Mg₂Cd₂Zn₃O₇ (space group R3m) was studied in SevenNet-0 (machine-learned potential), where its cell volume per atom equals 13.6 Å³/atom.

Sr4V3O10 (space group I4/mmm) (-0.5% biaxial strain in the (001) plane) was studied in DFT (PBE), where its cell volume per atom equals 12.2 Å³/atom.

Within DFT (PBE), HfTi2N3 (space group Immm) is found to have a cell volume per atom of 10.4 Å³/atom.

MgCdO2 (space group R-3m) was studied in r2SCAN meta-GGA, where its cell volume per atom equals 11.2 Å³/atom.

Co₃NiSiGe (space group P3m1) was studied in DFT (PBEsol), where its cell volume per atom equals 10.8 Å³/atom.

ZnGeO2 (space group Cmc21) was studied in DFT (PBEsol), where its cell volume per atom equals 11.8 Å³/atom.

WMoO6 (space group Pmma) was studied in MACE-MPA-0 (machine-learned potential), where its cell volume per atom equals 14.3 Å³/atom.

Ti2Ag (space group I4/mmm) was studied in optB88-vdW, where its cell volume per atom equals 17.1 Å³/atom.

Within PET-MAD-S 1.6 (machine-learned potential), HfAuGe (space group I4/mmm) is found to have a cell volume per atom of 18.0 Å³/atom.

Within CHGNet 0.3.0 (machine-learned potential), t-HfO₂ (-2% (001) biaxial strain) is found to have a cell volume per atom of 11.0 Å³/atom. Experimentally, unstrained HfO2 (P21/c) has a volume of 11.53 Å³/atom (diffraction).

CuTaRuCo5 (space group Pmm2) was studied in MACE-MPA-0 (machine-learned potential), where its cell volume per atom equals 12.2 Å³/atom.

Within PET-OMat-S (machine-learned potential), IrNiCu (space group P3m1) is found to have a cell volume per atom of 12.7 Å³/atom.